When beta-MoSi$_{2}$ (P6$_{2}$22) is calculated with DFT (PBE), the formation enthalpy is -0.47 eV per atom. Experiment gives MoSi2 (I4/mmm) a formation enthalpy of -132 kJ/mol, or -0.455 eV/atom (298 K, Knudsen effusion).
We ran MACE-MPA-0 (machine-learned potential) on GaB3N2Sb2 (Pmm2) (remark: doubtful: it includes the strain energy of another functional's geometry) and found that its formation enthalpy is 0.43 eV per atom.
We ran DFT (PBEsol) on TiMoCN (R3m) (remark: doubtful: it includes the strain energy of another functional's geometry) and found that its formation enthalpy is -0.99 eV per atom.
When ScGa3Al2As6 (P3m1) is calculated with DFT (PBE), the formation enthalpy is -0.47 eV per atom.
We ran PET-OMat-S (machine-learned potential) on W$_{2}$Cu (Fm$\bar{3}$m) and found that its formation enthalpy is 1.09 eV per atom.
We ran WC on Zn$_{4}$Ga$_{7}$Al (Amm2) and found that its formation enthalpy is 0.00 eV per atom.
We ran DFT (PBEsol) on Co$_{2}$BeGa (Fm$\bar{3}$m) and found that its formation enthalpy is -0.33 eV per atom.
When Ca$_{3}$Ga (Fm$\bar{3}$m) is calculated with DFT (r2SCAN), the formation enthalpy is -0.12 eV per atom.
When Li$_{6}$BSi$_{2}$ (P$\bar{6}$2m) is calculated with DFT (PBE), the formation enthalpy is 0.05 eV per atom.
We ran DFT (PBE) on V$_{3}$Fe$_{3}$B (Fd$\bar{3}$m) and found that its formation enthalpy is -0.14 eV per atom.
We ran DFT (PBE) on Co3Cu4Pt (P3m1) (remark: doubtful: it includes the strain energy of another functional's geometry) and found that its formation enthalpy is 0.09 eV per atom.
We ran rev-vdW-DF2 on W$_{2}$Nb$_{2}$SeTe$_{7}$ (P3m1) and found that its formation enthalpy is -0.28 eV per atom.
We ran DFT (r2SCAN) on GeHfO$_{4}$ (F$\bar{4}$3m) (remark: doubtful: it includes the strain energy of another functional's geometry) and found that its formation enthalpy is -2.64 eV per atom.
We ran PET-OMat-S (machine-learned potential) on In$_{8}$Sb$_{7}$As (R3) and found that its formation enthalpy is -0.04 eV per atom.
We ran DFT (PBEsol) on YMn3Ta3Ge6 (P6mm) and found that its formation enthalpy is -0.32 eV per atom.
We ran DFT (PBE) on Hg$_{4}$S$_{2}$SeTe (P1) (P1 chemical order, 50% hetero-pairs) and found that its formation enthalpy is -0.27 eV per atom.
When ScB$_{7}$N$_{8}$ (Imm2) is calculated with MACE-MPA-0 (machine-learned potential) (remark: doubtful: it includes the strain energy of another functional's geometry), the formation enthalpy is -0.80 eV per atom.
We ran PET-OMat-S (machine-learned potential) on alpha-AlH$_{3}$ and found that its formation enthalpy is -0.03 eV per atom. In the lab, it shows a formation enthalpy of -11.4 kJ/mol (powder, calorimetry).
When Ag$_{4}$In (P$\bar{6}$m2) is calculated with r²SCAN+rVV10, the formation enthalpy is 0.03 eV per atom.
When Pt6GaPb (P4/mmm) is calculated with DFT (PBE), the formation enthalpy is -0.26 eV per atom.
We ran rev-vdW-DF2 on SnCdO$_{2}$ (Imma) and found that its formation enthalpy is -1.14 eV per atom.
When SbB$_{3}$N$_{4}$ (P$\bar{6}$m2) is calculated with rev-vdW-DF2, the formation enthalpy is 1.07 eV per atom.
We ran r²SCAN+rVV10 on Au$_{2}$InSn (P4/mmm) (remark: doubtful: it includes the strain energy of another functional's geometry) and found that its formation enthalpy is -0.03 eV per atom.
We ran PET-OMat-S (machine-learned potential) on FeCo$_{2}$Ni (R$\bar{3}$m) and found that its formation enthalpy is 0.03 eV per atom.
When AgAsBr$_{4}$ (C2/m) is calculated with PBE+D3(BJ), the formation enthalpy is -0.56 eV per atom.
When Hg$_{4}$S$_{3}$Te (I$\bar{4}$2m) (Fmm2 configuration) is calculated with DFT (LDA), the formation enthalpy is -0.23 eV per atom.
We ran DFT (LDA) on ZnB4In (No. 47) (remark: doubtful: it includes the strain energy of another functional's geometry) and found that its formation enthalpy is 0.48 eV per atom.
We ran DFT (LDA) on MgZnO$_{2}$ (P3m1) (remark: doubtful: it includes the strain energy of another functional's geometry) and found that its formation enthalpy is -2.18 eV per atom.
When TeCrO6 (Pm) is calculated with DFT (PBE) (remark: doubtful: it includes the strain energy of another functional's geometry), the formation enthalpy is -0.80 eV per atom.
We ran MS2 on SnSiMoO$_{6}$ (R3) (remark: doubtful: it includes the strain energy of another functional's geometry) and found that its formation enthalpy is -2.04 eV per atom.
When ScNbB$_{4}$ (P6/mmm) is calculated with DFT (r2SCAN), the formation enthalpy is -0.95 eV per atom.
We ran PET-OMAD-S (machine-learned potential) on IrPd$_{2}$Au$_{3}$ (C2/m) and found that its formation enthalpy is 0.11 eV per atom.